Computed values

formula & symmetry & theory & formation energy [eV per atom] & observed \\
\hline
GdPt & Pnma & r²SCAN+D3 & -1.27 & formation enthalpy -218.6 kJ/mol (powder, direct synthesis calorimetry) \\